DFT results

DFT (LDA) run on (11-20) ScNbCo2Sb2 surface in R3m, t_film = 8.3 Å finished: ionization potential = 4.40 eV
LDA+SOC run on SnSi2Ge3 in P3m1 finished: average DOS within approximately ±0.4 eV of the Fermi level = 0.098 states/eV per atom
DFT (LDA) run on CaAg in Cmcm, (100) surface, 6.1 Å film (remark: doubtful: it includes the strain energy of another functional's geometry) finished: surface formation energy = 1.01 J/m2
HSEsol run on (100) baddeleyite TiO2 surface, t_film = 4.7 Å finished: calculated minimum direct energy gap = 4.021 eV; vs measured: bulk TiO2 (anatase, I41/amd): smallest direct gap = 3.98 eV (experiment quoted from earlier work)
vdW-DF-C09 run on Li6SbAs in R-3m, (10-10) surface, 6.5 Å film finished: CBM depth below vacuum = 2.61 eV
DFT (PBEsol) run on (100) ZrO2 surface in Pca2_1, t_film = 5.3 Å finished: ionization potential = 7.37 eV
SevenNet-0 (machine-learned potential) run on (10-10) B4 MgO surface, t_film = 14.3 Å finished: surface formation energy = 1.27 J/m2; vs measured: MgO (Fm-3m): mean surface energy = 1 J/m² (298 K, in vacuum)
SCAN run on LiAlS2 in P3m1, neutral interstitial Li, 36-atom supercell finished: calculated width of the largest electronic gap close to E_F = 2.220 eV, calculated ε(lowest unoccupied) − ε(highest occupied) = 0.000 eV
DFT (PBE) run on Ta3Nb2C5 in R-3m, Hf substituting for Ta (site 1 of 2), 16.7% Hf finished: a-axis lattice constant = 3.179 Å, lattice parameter c = 38.94 Å, average bond length at the dopant site (6 nearest neighbors) = 2.293 Å, ΔV/V (per-atom volumes) = 1.073 %
PBE0@PBE run on (010) Sr2HfO4 surface in Pbam, t_film = 5.2 Å finished: ionization potential = 5.69 eV
DFT (PBEsol) run on SnPtTe4 in P2/m, neutral interstitial Pt, 24-atom supercell finished: maximum displacement of a host atom from its unrelaxed position = 0.548 Å
MEAM (force field) run on (10-10) NiPt surface in R-3m, t_film = 4.7 Å finished: surface formation energy = 1.77 J/m2
DFT (r2SCAN) run on CuPt-ordered GaP0.5As0.5 in R3m, neutral Ga antisite on the As site, 28-atom cell, μ_i = μ_i(pure element) (remark: doubtful: it includes the strain energy of another functional's geometry) finished: formation energy = 2.56 eV
LAK run on Ge2BiSb3Te8 in Pm, neutral Te monovacancy (site 6 of 8), 28-atom cell, μ_i = μ_i(pure element) (remark: doubtful: it includes the strain energy of another functional's geometry) finished: formation energy = 0.91 eV
DFT (PBE) run on (11-20) ordered AlP0.8As0.2 surface in R3m, t_film = 7.9 Å finished: surface formation energy = 0.83 J/m2
DFT (PBEsol) run on CoNiAl2 in P2_1 finished: closest atom–atom distance = 2.363 Å